DFT results

formula; space group; system; experimental value; method; remark; result
δ-TiCu; -; -; -; PW91; -; "electronic DOS in a window of about ±0.2 eV centered on the Fermi energy 1.296 states/eV per atom; mean magnitude of the group velocity on the Fermi surface 3.697 10⁵ m/s"
Hf2InC; P63/mmc, no. 194; keeping the Ti2InC lattice; -; LDA; -; electronic DOS in a window of about ±0.2 eV centered on the Fermi energy 0.257 states/eV per atom
VFe2Al; Fm-3m, no. 225; -; -; PBEsol; doubtful: the average over energy may be far from the value at the Fermi level itself, and can even change the other way; electronic DOS in a window of about ±0.2 eV centered on the Fermi energy 0.105 states/eV per atom
D022-TiGa3; I4/mmm; -; -; PBEsol; -; "electronic DOS in a window of about ±0.2 eV centered on the Fermi energy 0.356 states/eV per atom; mean magnitude of the group velocity on the Fermi surface 5.561 10⁵ m/s; G_Hill 83.41 GPa; VRH-averaged elastic modulus E 201.1 GPa; c11 209.2 GPa; c12 91.47 GPa"
PtRu2; P-3m1, no. 164; -; -; PW91+SOC; -; "electronic DOS in a window of about ±0.2 eV centered on the Fermi energy 1.022 states/eV per atom; mean magnitude of the group velocity on the Fermi surface 5.066 10⁵ m/s"
CSi2; P3m1, no. 156; -; -; MS2; -; electronic DOS in a window of about ±0.2 eV centered on the Fermi energy 0.183 states/eV per atom
TaNi2; I4/mmm; +2% uniaxial strain along [110], other dimensions held; -; r2SCAN; -; "electronic DOS in a window of about ±0.2 eV centered on the Fermi energy 0.394 states/eV per atom; mean magnitude of the group velocity on the Fermi surface 4.492 10⁵ m/s; polarization-averaged intraband plasma energy 4.254 eV; ⟨ρλ⟩ (orientational average) 13.54 10⁻¹⁶ Ω m²"
Ca2N; R-3m; +1.5% biaxial strain in the (0001) plane, other dimensions held; -; PBE+D3(BJ); -; "electronic DOS in a window of about ±0.2 eV centered on the Fermi energy 0.309 states/eV per atom; mean magnitude of the group velocity on the Fermi surface 4.509 10⁵ m/s"
W2CoB2; Immm, no. 71; -; -; PBEsol; -; "electronic DOS in a window of about ±0.2 eV centered on the Fermi energy 0.472 states/eV per atom; polarization-averaged intraband plasma energy 4.369 eV; ⟨ρλ⟩ (orientational average) 10.56 10⁻¹⁶ Ω m²"
ZrWAlC; P-6m2; -; -; PBE; -; electronic DOS in a window of about ±0.2 eV centered on the Fermi energy 0.563 states/eV per atom
TiCu2Pt; Fm-3m, no. 225; -; -; PBEsol; -; "electronic DOS in a window of about ±0.2 eV centered on the Fermi energy 1.117 states/eV per atom; mean magnitude of the group velocity on the Fermi surface 2.871 10⁵ m/s"
rock-salt HfN; Fm-3m, no. 225; -; HfN (Fm-3m): plasma energy 7.3 eV (film, 295 K, Drude-Lorentz fit to published optical spectra); r2SCAN; -; "electronic DOS in a window of about ±0.2 eV centered on the Fermi energy 0.298 states/eV per atom; mean magnitude of the group velocity on the Fermi surface 11.13 10⁵ m/s; polarization-averaged intraband plasma energy 9.344 eV; ⟨ρλ⟩ (orientational average) 6.582 10⁻¹⁶ Ω m²"